crystal & space group & case & theory & remark & result & measured \\
\hline
ordered Cs2S0.5Se0.5 & R-3m, No. 166 & oxygen on the sulfur site, 1 of 4 replaced & HISS & - & calculated widest gap near the Fermi level 2.895 eV; calculated gap between filled and empty levels 2.895 eV & - \\
A-type Y2O3 & P-3m1, No. 164 & tantalum on the yttrium site, 1 of 18 replaced & DFT-PBEsol & - & calculated widest gap near the Fermi level 3.021 eV; calculated gap between filled and empty levels 0.000 eV & undoped Y2O3 (bixbyite, Ia-3): band gap = 5.5 eV \\
Ga5NPAs3 & Cm, No. 8 & neutral interstitial hydrogen atom, supercell of 30 atoms & MS1 & - & calculated widest gap near the Fermi level 0.283 eV; calculated gap between filled and empty levels 0.000 eV & - \\
K2PdF4 & P4/mmm, No. 123 & neutral palladium vacancy defect, supercell of 28 atoms & DD-PBE0 & doubtful & calculated widest gap near the Fermi level 2.538 eV & - \\
CuIn4AlSe8 & P-42m, No. 111 & - & DD-r2SCANH & - & calculated widest gap near the Fermi level 1.465 eV; calculated gap between filled and empty levels 1.465 eV & - \\
CaMoSiO5 & C2/c, No. 15 & indium on the silicon site, 1 of 4 replaced & DFT-HSE06 & - & calculated widest gap near the Fermi level 1.856 eV; calculated gap between filled and empty levels 0.924 eV; net spin moment of the cell 7 μB; largest spin moment on one atom 1.188 μB & - \\
Mg2Zn4Se3Te3 & Cm, No. 8 & neutral tellurium-on-selenium antisite (site 3 of 3), supercell of 36 atoms & DFT-r2SCAN & - & calculated widest gap near the Fermi level 1.842 eV; calculated gap between filled and empty levels 1.842 eV & - \\
Lu2SiO5 & P21/c & Zn substituting for Si, 1 in 4 & N12-SX & - & calculated widest gap near the Fermi level 4.273 eV; calculated gap between filled and empty levels 0.489 eV; net spin moment of the cell 2 μB; largest spin moment on one atom 0.564 μB & undoped Lu2SiO5 (C2/c): optical gap = 6.6 eV (8 K) \\
LaBS3 & C2/m, No. 12 & zinc on the boron site, 1 of 8 replaced & DFT-HSE06 & - & calculated widest gap near the Fermi level 2.599 eV; calculated gap between filled and empty levels 0.000 eV & undoped LaBS3 (Pna21): band gap = 3.18 eV \\
Cd2Zn4S3Se3 & Pm, No. 6 & neutral cadmium vacancy defect (site 2 of 2), supercell of 24 atoms & DFT-r2SCAN & - & calculated widest gap near the Fermi level 1.827 eV; calculated gap between filled and empty levels 0.000 eV & - \\
LaBiO3 & P21/c & neutral Bi vacancy, 40-atom cell & DFT-HSE06 & - & calculated widest gap near the Fermi level 1.386 eV; calculated gap between filled and empty levels 1.199 eV; net spin moment of the cell 1 μB; largest spin moment on one atom 0.233 μB & - \\
Na4CoO4 & P-1, No. 2 & - & DFT-HSE06 & not the ground state & calculated widest gap near the Fermi level 3.190 eV; calculated gap between filled and empty levels 3.190 eV; largest spin moment on one atom 3.191 μB & - \\
Pb2SnS2Se & P1, No. 1 & - & HSE12s & - & calculated widest gap near the Fermi level 0.224 eV; calculated gap between filled and empty levels 0.224 eV & - \\
Li2In2STe3 & C2 & Sb substituting for Te (site 1 of 2), 1 in 12 & HISS & doubtful & calculated widest gap near the Fermi level 1.316 eV & - \\
Li2ThTl2S4 & C2/m, No. 12 & - & DFT-HSE06 & - & calculated widest gap near the Fermi level 2.627 eV; calculated gap between filled and empty levels 2.627 eV & - \\
AgCNS & Pnnm & Se substituting for S, 25% Se & rev-vdW-DF2 & - & calculated widest gap near the Fermi level 2.001 eV; calculated gap between filled and empty levels 2.001 eV & AgCNS (C2/c): band gap = 3.4 eV (powder, nanostructure, diffuse reflectance) \\
Ga6P5As & P-4m2, No. 115 & - & DFT-PBEsol & - & calculated widest gap near the Fermi level 1.352 eV; calculated gap between filled and empty levels 1.352 eV & - \\
Tl3TeO3F3 & R3, No. 146 & cadmium on the thallium site (next to 3 F and 3 O), 1 of 9 replaced & DD-r2SCANH & doubtful & calculated widest gap near the Fermi level 2.283 eV & - \\
chalcopyrite CuInSe2 & I-42d & - & DFT-HSE06 & - & calculated widest gap near the Fermi level 0.828 eV; calculated gap between filled and empty levels 0.828 eV & band gap = 1.04 eV (chalcopyrite) \\
SnGe5Te6 & Cm, No. 8 & neutral tin-on-tellurium antisite (site 5 of 6), supercell of 36 atoms & DFT-HSE06 & - & calculated widest gap near the Fermi level 0.528 eV; calculated gap between filled and empty levels 0.000 eV & - \\
ordered RbSr0.5Ca0.5As & P-4m2, No. 115 & silicon on the arsenic site, 1 of 8 replaced & DD-PBE0 & - & calculated widest gap near the Fermi level 1.168 eV; calculated gap between filled and empty levels 1.168 eV; net spin moment of the cell 1 μB & - \\
RbAlS2 & C2, No. 5 & - & DFT-HSE06 & - & calculated widest gap near the Fermi level 4.363 eV; calculated gap between filled and empty levels 4.363 eV & - \\
hexagonal InGaO3 & - & lead on the indium site, doped with 16.7% lead & r2SCANh & doubtful: the moment doesn't fit the electron count, so bands are partly filled on this k-mesh & calculated widest gap near the Fermi level 1.313 eV; calculated gap between filled and empty levels 0.000 eV; net spin moment of the cell 0.778 μB; largest spin moment on one atom 0.218 μB & undoped InGaO3 (β-Ga2O3 type, C2/m): band gap = 3.3 eV (approximate) \\
CsCrTe2 & R3m & neutral Te-on-Cr antisite, 28-atom cell & DFT-PBEsol & - & calculated widest gap near the Fermi level 0.585 eV; calculated gap between filled and empty levels 0.000 eV & - \\
Cd3ZnS4 & Pm & neutral S interstitial, 32-atom cell & DFT-PBEsol & - & calculated widest gap near the Fermi level 0.585 eV; calculated gap between filled and empty levels 0.585 eV & - \\
ordered Mg0.25Cd0.75S0.375Se0.625 & Cm, No. 8 & neutral cadmium vacancy defect (site 3 of 6), supercell of 32 atoms & DFT-r2SCAN & - & calculated widest gap near the Fermi level 1.695 eV; calculated gap between filled and empty levels 0.000 eV & - \\
LuNbN2 & P6_3/mmc, No. 194 & - & mBEEF & - & calculated widest gap near the Fermi level 0.301 eV; calculated gap between filled and empty levels 0.301 eV & - \\
Ca3WO6 & R-3, No. 148 & - & DFT-HSE06 & - & calculated widest gap near the Fermi level 4.897 eV; calculated gap between filled and empty levels 4.897 eV & Ca3WO6 (P21/c): band gap = 3.6 eV (powder, diffuse reflectance) \\
Ba3W2O9 & R-3c & Cs substituting for Ba, 1 in 6 & DFT-HSE06 & - & calculated widest gap near the Fermi level 3.126 eV; calculated gap between filled and empty levels 2.133 eV; net spin moment of the cell 1 μB; largest spin moment on one atom 0.793 μB & - \\
InGaZnO4 & R3m, No. 160 & iron on the indium site, 1 of 4 replaced & DFT-HSE06 & - & calculated widest gap near the Fermi level 3.135 eV; calculated gap between filled and empty levels 3.135 eV; net spin moment of the cell 5 μB; largest spin moment on one atom 4.235 μB & undoped InGaZnO4 (R-3m): band gap = 3.27 eV (powder, optical gap) \\
ordered BeGeP0.5As1.5 & C2, No. 5 & tin on the germanium site, 1 of 8 replaced & DFT-r2SCAN & - & calculated widest gap near the Fermi level 0.928 eV; calculated gap between filled and empty levels 0.928 eV & - \\
BaTi2AlO6 & Cm, No. 8 & neutral interstitial fluorine atom, supercell of 30 atoms & HISS & doubtful & calculated widest gap near the Fermi level 2.677 eV & - \\